Formula, Symmetry, Case, Method, Remark, Result, experiment
zincblende cadmium sulfide, -, +2.4% biaxial strain in the (001) plane, DFT (PBEsol), -, lowest optical phonon at the zone centre (negative if imaginary) 221.8 cm⁻¹; mean lattice thermal conductivity at 300 K 15.92 W/(m K); lattice thermal conductivity across the c axis at 300 K 16.52 W/(m K); lattice thermal conductivity along the c axis at 300 K 14.72 W/(m K); mean lattice thermal conductivity at 300 K with a single isotope of each element 16.80 W/(m K), "unstrained CdS (P63mc): thermal conductivity 20 W/(m K) (300 K, approximate), thermal conductivity 20 W/(m K) (along c, 300 K); unstrained CdS (greenockite, P63mc): thermal conductivity 14 W/(m K) (in the basal plane)"
rocksalt titanium carbide, Fm-3m, -, DFT (r2SCAN), -, volume 10.1 Å³ per atom, volume 10.13 Å³/atom (diffraction)
VNbC, I-4m2, on the lattice of VMoC, DFT (PBEsol), -, "density of states within about 0.2 eV of the Fermi level 0.833 states/eV per atom; Drude plasma energy (mean over directions) 3.528 eV; Drude plasma energy (in the basal plane) 3.996 eV; Drude plasma energy (along c) 2.326 eV; resistivity times mean free path, ρλ (mean over directions) 10.60 10⁻¹⁶ Ω m²; resistivity times mean free path, ρλ (in the basal plane) 8.259 10⁻¹⁶ Ω m²", -
HfTi2N3, I4/mmm, -, PET-OMAD-S (machine-learned potential), without LO-TO splitting, highest zone-center phonon 599 cm⁻¹, -
NiAs-type scandium monotelluride, -, +1.2% uniaxial strain along [0001], DFT (PBEsol), -, "density of states within about 0.2 eV of the Fermi level 0.796 states/eV per atom; mean Fermi velocity 3.389 10⁵ m/s; Drude plasma energy (mean over directions) 3.258 eV; Drude plasma energy (in the basal plane) 2.999 eV; Drude plasma energy (along c) 3.723 eV; resistivity times mean free path, ρλ (mean over directions) 16.88 10⁻¹⁶ Ω m²", -
rhombohedral LaOF, R-3m, -, PET-OMAD-S (machine-learned potential), without LO-TO splitting, highest zone-center phonon 395 cm⁻¹, -
SiSn, Imm2, -, WC, -, volume 28.3 Å³ per atom, -
ordered Ga0.5Sc0.5N, P3m1, on the lattice of GaAlN2, DFT (PBEsol), -, mean distance to the nearest neighbour 1.900 Å; mean distance from the Sc site to its 4 nearest neighbours 1.960 Å, -
sinoite (disilicon dinitride oxide), -, at 12 GPa, DFT (PBEsol), -, longest distance from O to its first shell of neighbours 1.624 Å; change in volume -10.99 %, -
ordered Si0.5Ge0.25Sn0.25, P-4m2, "+2% biaxial strain in the (001) plane, other dimensions held", CHGNet 0.3.0 (machine-learned potential), -, "energy relative to the unstrained cell 9.415 meV/atom; mean in-plane stress, positive in tension 2.900 GPa", -
CdCS3, R-3c, -, DFT (r2SCAN), -, volume 20.2 Å³ per atom, -
L21 HfPd2In, -, -, DFT (r2SCAN), -, density of states within about 0.2 eV of the Fermi level 0.544 states/eV per atom; mean Fermi velocity 4.851 10⁵ m/s, -
TiNb3H8, Pm-3m, -, MS2, -, formation energy -0.35 eV per atom, -
Ta2MoN3, P-6, -, DFT (r2SCAN), -, formation energy -0.95 eV per atom, -
palladium ditelluride, P-3m1, -, DFT (PBEsol), -, "density of states within about 0.2 eV of the Fermi level 0.479 states/eV per atom; mean Fermi velocity 6.661 10⁵ m/s; Drude plasma energy (mean over directions) 5.774 eV; Drude plasma energy (in the basal plane) 5.973 eV; Drude plasma energy (along c) 5.353 eV; resistivity times mean free path, ρλ (mean over directions) 12.49 10⁻¹⁶ Ω m²", "plasma energy 4.5 eV (roughly, in the basal plane, at a low temperature, from the optical conductivity's spectral weight, on a single crystal), plasma energy 4.5 eV (in the basal plane, 10 K, infrared reflectivity)"
NaNCO, R3m, +1% biaxial strain in the (0001) plane, DFT (PBE), -, computed smallest direct gap 4.734 eV, -
lutetium, P6_3/mmc, -, DFT (PBE), -, "resistivity times mean free path, ρλ (along c) 5.799 10⁻¹⁶ Ω m²", -
Al3P2As, I-4m2, -, DFT (PBEsol), -, density 2.837 g/cm³; mean distance to the nearest neighbour 2.389 Å; lattice constant a 3.918 Å; lattice constant c 16.61 Å; mean distance from the Al site to its 4 nearest neighbours 2.399 Å, -
beta-sodium azide, -, +1% uniaxial strain along [11-20], DFT (PBEsol), doubtful: the cell may not be fully relaxed, shortest distance from Na to its first shell of neighbours 2.498 Å; longest distance from Na to its first shell of neighbours 2.509 Å; mean transverse strain -0.261 %, -
wurtzite boron phosphide, -, -1.2% biaxial strain in the (11-20) plane, hybrid DFT (HSE06), -, computed band gap 1.56 eV, unstrained BP (F-43m): band gap 2.0 eV (300 K)
ilmenite sodium niobate, -, -, hybrid DFT (HSE06), -, computed band gap 5.58 eV, NaNbO3 (Pbcm): band gap 3.28 eV (approximate)
EuGe2-type calcium disilicide, P-3m1, -, DFT (PBE), -, "density of states within about 0.2 eV of the Fermi level 0.182 states/eV per atom; mean Fermi velocity 6.364 10⁵ m/s; Drude plasma energy (mean over directions) 3.072 eV; Drude plasma energy (in the basal plane) 3.325 eV; Drude plasma energy (along c) 2.490 eV; resistivity times mean free path, ρλ (mean over directions) 35.41 10⁻¹⁶ Ω m²", -
magnesium orthosilicate, Fd-3m, -, rigid-ion Morse (force field), -, volume 9.7 Å³ per atom, volume 9.36 Å³/atom (diffraction)
GaBAs2, P-4m2, -, PET-OMAD-S (machine-learned potential), -, elastic constant C44 69.64 GPa; Poisson's ratio (Hill average) 0.243; Vickers hardness (empirical estimate) 8.643 GPa; longitudinal speed of sound in a polycrystal 5.606 km/s; transverse speed of sound in a polycrystal 3.264 km/s; elastic Debye temperature 412.9 K, -